Computed values

CsCl-type AlIr; r2SCAN; average Fermi velocity 4.197 10⁵ m/s; temperature of fusion (T_fus) 2609 K [expt.: melting point = 2393 K (phase-diagram study by thermal analysis)]
tetragonal ZnPtCd2 (P4/mmm), (001) plane strained biaxially by -3.6%; rev-vdW-DF2 (remark: doubtful); average Fermi velocity 9.570 10⁵ m/s
orthorhombic NiPtCoFe (Pmmm), uniaxially strained by +1.6% along [001], zero transverse strain; PBEsol (remark: doubtful); average Fermi velocity 3.387 10⁵ m/s; σ_uniaxial (tensile > 0) 5.455 GPa
CsCl-type InRh (Pm-3m); PBEsol+SOC (remark: doubtful); average Fermi velocity 3.731 10⁵ m/s
cubic NiCl2 (Fm-3m); rev-vdW-DF2; average Fermi velocity 1.673 10⁵ m/s; maximum spin magnetic moment on a single atom 1.367 Bohr magnetons; relative total energy (R-3m phase taken as zero) 546.0 meV atom⁻¹ [expt.: NiCl2 (R-3m): ordered moment = 2.11 μB (for Ni)]
orthorhombic SnInAg2 (Cmmm), (010) plane strained biaxially by +2%; PW91; average Fermi velocity 10.26 10⁵ m/s; total energy per atom referenced to zero strain 4.366 meV atom⁻¹; ⟨σ_∥⟩ (tension positive) 1.308 GPa
tetragonal AgTe2Se (I4/mmm); r2SCAN; average Fermi velocity 8.106 10⁵ m/s
CuI2 (P4/mmm); PBE+D3(BJ); average Fermi velocity 5.803 10⁵ m/s; C11 89.35 GPa; C12 37.03 GPa; C13 -0.94 GPa; C33 16.38 GPa; C44 -2.26 GPa
L12 Ni3Ge (Pm-3m); PBEsol; average Fermi velocity 1.647 10⁵ m/s
monoclinic SnGe (C2/m), (010) plane strained biaxially by +1.5%; PBEsol (remark: doubtful); average Fermi velocity 8.760 10⁵ m/s
hcp Cd (P6_3/mmc); PBE (remark: doubtful); average Fermi velocity 13.41 10⁵ m/s
cubic CuPd2Li (Fm-3m), using the LiPd2Ge cell parameters; PW91+SOC; average Fermi velocity 2.792 10⁵ m/s
hcp Re, (11-20) plane strained biaxially by +2%; PBE (remark: doubtful); average Fermi velocity 4.944 10⁵ m/s
tetragonal AlPb2 (I4/mmm); optB88-vdW (remark: doubtful); average Fermi velocity 9.267 10⁵ m/s
rhombohedral Pb2CGe (R3m), [0001], [1-100] shear strain component = +5.4%; SCAN (remark: doubtful); average Fermi velocity 8.219 10⁵ m/s
ZrNbMo2 (P2/m); PBEsol (remark: doubtful); average Fermi velocity 4.448 10⁵ m/s
tetragonal MoGePt (I4mm); optB86b-vdW; average Fermi velocity 4.396 10⁵ m/s
cubic In3La (Pm-3m); PBE (remark: doubtful); average Fermi velocity 5.716 10⁵ m/s
tetragonal ZnRhY2 (P4/mmm), (001) plane strained biaxially by -3%; r2SCAN (remark: doubtful); average Fermi velocity 3.968 10⁵ m/s
TlAuNP (R3m), at 3 GPa; PBE (remark: doubtful); average Fermi velocity 5.585 10⁵ m/s
tetragonal TaMoN2 (P4/mmm); PBEsol+SOC; average Fermi velocity 5.890 10⁵ m/s
trigonal SnAuAg2 (P3m1), (0001) plane strained biaxially by +0.5%; r2SCAN+D3(BJ); average Fermi velocity 11.14 10⁵ m/s
tetragonal SnInCu2 (P4/mmm); PBE; average Fermi velocity 10.31 10⁵ m/s
ZnAl (Fd-3m), on the lattice of LiAl; rSCAN; average Fermi velocity 13.67 10⁵ m/s